DFT results

## ZnAl2O4 spinel in Fd-3m
HSEsol results
computed band gap: 6.1 eV

## Ni2TaAl in Fm-3m
MS2 results
atomic volume: 13 Å3/atom

## B33 HfPt in Cmcm
r²SCAN results
cell parameter a: 3.381 angstrom
lattice parameter b: 10.321 angstrom
unit-cell parameter c: 4.277 angstrom

## scheelite-type KIO4
HSEsol results
remark: of the electrons alone, at long wavelengths
refractive index: 1.60
birefringence magnitude: 0.0264
measured: refractive index = 1.6205 (tetragonal, at 589 nm)

## FeBr2 in P-3m1
r²SCAN+U+rVV10 results
remark: in its own antiferromagnetic order
net magnetization: 0.0 Bohr magnetons per atom
measured: saturation moment per atom = 1.416 μB (in a saturating field, 4.2 K, magnetization above the metamagnetic transition at 3.15 T)

## GdCd4O(BO3)3 in Cm
vdW-DF2 results
E_form: -2.2 eV atom⁻¹

## calciotantite (CaTa4O11), based on the r²SCAN-rVV10 crystal structure
r²SCAN results
ε_∞: 4.74

## BaHo2ZnO5 in Pnma
B3LYP results
remark: of the electrons alone, at long wavelengths
refractive index: 1.99
birefringence magnitude: 0.0167

## ScCo2 in Fd-3m
r²SCAN results
atomic volume: 14 Å3/atom
measured: volume = 13.63 Å³/atom (diffraction)

## Rb3Nb2AsSe11 in Cc, based on the r²SCAN-rVV10 crystal structure
r²SCANh results
computed minimum direct energy gap: 2.04 eV

## PrAs in Fm-3m
HSE06+D3 results
remark: 4f levels left out
computed band gap: 0.0 eV

## Pb2V2O5(SeO3)2 in P-1
optB86b-vdW results
computed minimum direct energy gap: 2.44 eV

## CrF2 in P21/c
revPBE results
computed minimum direct energy gap: 1.85 eV

## scheelite-type CaMoO4
r²SCAN+D4 results
remark: the highest polar mode's
TO phonon frequency at Γ: 800 cm⁻¹

## NiSO4·H2O in C2/c
r²SCAN results
cell parameter a: 6.736 angstrom
lattice parameter b: 7.682 angstrom
unit-cell parameter c: 7.388 angstrom
angle β between lattice vectors a and c: 116.92 deg
measured: a = 6.829, b = 7.605, c = 7.463 Å (monoclinic kieserite type (alpha), single crystal, 293 K, C2/c setting, single-crystal XRD, on the paper's own axes)

## LaSbS2Br2 in P21/c
PBE0 results
cell parameter a: 8.745 angstrom
lattice parameter b: 9.295 angstrom
unit-cell parameter c: 18.552 angstrom
angle β between lattice vectors a and c: 103.13 deg

## NaGe3P3 in Pmc2_1
r²SCAN results
lattice parameter b: 8.398 angstrom
unit-cell parameter c: 10.441 angstrom
measured: a = 3.628, b = 8.407, c = 10.332 Å (93 K, diffraction, on the paper's own axes)

## orthorhombic PdS2
rVV10 results
cell parameter a: 5.586 angstrom
lattice parameter b: 5.662 angstrom
unit-cell parameter c: 7.528 angstrom
measured: a = 5.46, b = 5.541, c = 7.531 Å (diffraction, on the paper's own axes)

## garnet-type Co3Al2Si3O12
HSE06 results
E_form: -2.5 eV atom⁻¹

## A15 Nb3Ge
BEEF-vdW results
E_form: -0.3 eV atom⁻¹

## theta-CuAl2
AM05 results
cell parameter a: 6.020 angstrom
unit-cell parameter c: 4.776 angstrom
measured: a = 6.04, c = 4.86 Å (Fe2B type)

## NiPS3 in C2/m
r²SCANh results
spin moment per Ni atom: 1.52 Bohr magnetons
measured: ordered moment = 1.05 μB (monoclinic layered honeycomb, for Ni, quoted from earlier experiment)

## cattierite (CoS2)
B3LYP results
rigidity modulus μ of the isotropic aggregate: 59.5 GPa
E (polycrystalline average): 135 GPa
Poisson coefficient ν in the isotropic approximation: 0.132
stiffness matrix element C11: 241 GPa
stiffness matrix element C12: 29.6 GPa
stiffness matrix element C13: 28.4 GPa

## orthorhombic perovskite TbFeO3
B3LYP results
remark: of the electrons alone, at long wavelengths
refractive index: 2.31
birefringence magnitude: 0.0550

## YAu2 in I4/mmm
optB86b-vdW results
E_form: -0.9 eV atom⁻¹
measured: formation enthalpy = -253.8 kJ/mol (high-temperature direct synthesis calorimetry)

## Rb5Li6B11O22 in C2
MS2 results
computed minimum direct energy gap: 4.89 eV

## tetragonal spinel Mn3O4
BEEF-vdW results
spin moment per Mn atom: 3.87 Bohr magnetons
measured: ordered moment = 3.05 μB (hausmannite, for Mn, 29 K, octahedral B site)

## Cs2CuNbSe4 in Fddd
revPBE+D3 results
computed band gap: 1.7 eV

## wulfenite (PbMoO4) in I4_1/a
revPBE+D3 results
remark: D3 may have made this false
maximum Gamma-point phonon wavenumber with the LO-TO correction: 871 cm⁻¹

## Mn3Si in Fm-3m
r²SCAN0 results
cell parameter a: 6.241 angstrom
measured: a = 5.72 Å (D0_3)

## α-CdSO4
r²SCAN+D3 results
cell parameter a: 6.576 angstrom
lattice parameter b: 4.674 angstrom
unit-cell parameter c: 4.703 angstrom
measured: a = 6.558, b = 4.698, c = 4.719 Å (diffraction, on the paper's own axes)

## HfMo2 in Fd-3m
OFR2 results
net magnetization: 0.0 Bohr magnetons per atom